First-principles data

GGA-PBE predicts that orthorhombic dinickel silicide (Ni$_{2}$Si) [Pnma] has a cell parameter a of 5.013 Å, a unit-cell edge length b of 3.733 Å and a unit-cell parameter c of 7.080 Å. Experiment gives Ni2Si (Pnma) a = 5.009 Å (powder, X-ray diffraction, on the paper's own axes).
PBE+D3(BJ) predicts that monoclinic ordered AsSbSe$_{0.5}$Te$_{2.5}$ [Pm] has a mean layer spacing of 9.662 Å.
GGA-PBEsol predicts that the (100) surface of FeB-type hafnium monosilicide [Pnma] (thickness t = 6.9 Å) has a density of states within about 0.2 eV of the Fermi energy of 0.453 states/eV per atom.
r²SCAN+rVV10 gives the (010) surface of orthorhombic KCNS (thickness t = 16.4 Å) a specific surface energy of 0.30 J m-2.
LDA predicts that vanadium replacing tantalum in orthorhombic NbTa$_{2}$Ge$_{6}$ [C222] (substituted fraction x = 1/8) (remark: doubtful: it includes the strain energy of another functional's geometry) has a substitution energy E$_{sub}$ of 0.31 eV.
GGA-PBEsol predicts that the (11$\bar{2}$0) surface of trigonal InBNSb [P3m1] (thickness t = 3.6 Å) has an ionization potential of 4.55 eV.
GGA-PBE predicts that gallium replacing germanium (site 1 of 6) in triclinic Ge$_{6}$Si [P$\bar{1}$] (substituted fraction x = 1/24) has a substitution energy E$_{sub}$ of 0.20 eV.
rev-vdW-DF2 predicts that hexagonal Rh$_{3}$Fe$_{3}$SiGe$_{2}$ [P$\bar{6}$] has a density of states within about 0.4 eV of the Fermi energy of 0.846 states/eV per atom, a spin polarization P close to the Fermi level of -60.30 % and a maximum spin magnetic moment on a single atom of 2.608 μB.